Simulation summary

cubic HgF2 by SCAN => E_form -1.55 eV atom⁻¹; vs experiment: formation enthalpy -422.6 kJ/mol (cubic, 298 K)
Cs2CuCl4 [Pnma] by r2SCAN+D4 => theoretical smallest direct gap 0.76 eV
Mn7SiO12 [I41/acd] by rev-vdW-DF2 => spin moment per Mn atom 3.85 μ_B
monoclinic GaTe by r2SCAN+D4 (remark: the highest polar mode's) => frequency of the q = 0 transverse optical mode 277 cm-1
rhombohedral Sb2Te3 [R-3m] by OFR2 (remark: without LO-TO splitting) => top zone-centre optical mode 172 cm-1; vs experiment: highest zone-centre phonon 165 cm⁻¹ (rhombohedral, Raman spectroscopy)
CrCl3 [C2/m], on the r2SCAN+U+rVV10 structure by G0W0@r2SCAN with spin-orbit coupling => theoretical VBM–CBM gap 4.11 eV; vs experiment: optical gap 3.1 eV (monoclinic layered, optical transmission)
alpha-Fe2O3 [R-3c] by PBEsol => unit-cell parameter a 4.920 Å, lattice parameter c 13.645 Å; vs experiment: a = 5.039 Å (hematite, powder, natural sample, XRD Rietveld refinement)
Sr2YNbO6 [P21/c] by r2SCAN => static dielectric constant ε_0 30.7; vs experiment: static permittivity 32 (ceramic, microwave frequency)
BaZnOS [Cmcm] by r2SCAN => theoretical VBM–CBM gap 2.69 eV; vs experiment: optical gap 3.9 eV (give or take 0.3, at an unstated temperature, by diffuse-reflectance spectroscopy)
Tl2BiP2S7 [C2/c] by revTPSS => V/N 26.3 Å³/atom; vs experiment: volume 25.30 Å³/atom (175 K, diffraction)
RbCoF3 [Pm-3m] by PBEsol (remark: in its own antiferromagnetic order) => total magnetic moment per atom 0.00 μB/atom
LiEuPSe4 [Ama2] by r2SCANh => E_form -1.09 eV atom⁻¹
CuFeSe2 [P-42m] by RPBE => spin moment per Fe atom 2.97 μ_B
ZrIrSn [P-62c] by revPBE => E_form -0.72 eV atom⁻¹
AuSe [C2/m] by r2SCAN+rVV10 => crystal cohesive energy 3.35 eV atom⁻¹
Mg4Nb2O9 [P-3c1] by RPBE => high-frequency dielectric constant ε_∞ 4.01
RTA (RbTiO(AsO4)) by r2SCANh => theoretical smallest direct gap 4.59 eV
Mg2Si [Fm-3m] by PBE => modulus of elasticity in shear (isotropic) 45.6 GPa, effective isotropic Young modulus Y 107 GPa, Poisson's ratio (polycrystalline average) 0.171, elastic stiffness c11 116 GPa, elastic stiffness c12 23.1 GPa, elastic stiffness c13 23.1 GPa; vs experiment: shear modulus 47.6 GPa (Voigt average from measured stiffnesses), Young's modulus 120 GPa (antifluorite), Poisson's ratio 0.18, C11 121 GPa, C12 22 GPa
MnSO4 [Cmcm] by PBE+D3 (remark: D3 may have made this false; in its own antiferromagnetic order) => total magnetic moment per atom 0.00 μB/atom
HgIn2S4 [Fd-3m] by vdW-DF3-opt2 => unit-cell parameter a 10.957 Å; vs experiment: a = 10.812 Å (spinel)
permingeatite (Cu3SbSe4) by B3LYP => elastic stiffness c33 72.9 GPa, elastic stiffness c44 35.5 GPa, elastic stiffness c66 36.0 GPa
Rb3Ti3O(PO4)3(P2O7) [Pca21] by PBE0 => V/N 13.9 Å³/atom
H4B2O4 [P21/c] by optB86b-vdW => V/N 8.7 Å³/atom; vs experiment: volume 8.98 Å³/atom (273 K, diffraction)
KF [Fm-3m] by PBEsol => bulk modulus B 33 GPa; vs experiment: bulk modulus 31.8 GPa
CsIO3 [R3m] by r2SCAN => crystal cohesive energy 3.11 eV atom⁻¹
YNiAl2 [Cmcm] by revPBE+D3 => unit-cell parameter a 4.020 Å, b-axis lattice constant 10.008 Å, lattice parameter c 6.759 Å
α-CaB4O7 by B3LYP => theoretical smallest direct gap 7.64 eV
skutterudite RhAs3 by optB88-vdW => bulk modulus B 115 GPa; vs experiment: bulk modulus 130 GPa (skutterudite)
CuCd(SeO3)2 [P21/c] by PBE0 => theoretical smallest direct gap 4.79 eV
Ag3PO4 [P-43n], on the r2SCAN structure by r2SCAN with independent particles and HSE06's gap, where absorption reaches 1 per μm (remark: by direct transitions alone, 1.23 eV above the indirect gap) => theoretical opt. band gap 3.00 eV
La2S3 [Pnma] by RPBE => unit-cell parameter a 7.723 Å, b-axis lattice constant 4.192 Å, lattice parameter c 16.061 Å; vs experiment: a = 7.66, b = 4.22, c = 15.95 Å (diffraction, on the paper's own axes)
In2Te3 [Imm2] by HSE06, corrected for spin-orbit coupling => theoretical smallest direct gap 0.88 eV; vs experiment: In2Te3 (F-43m): smallest direct gap 1.14 eV (298 K)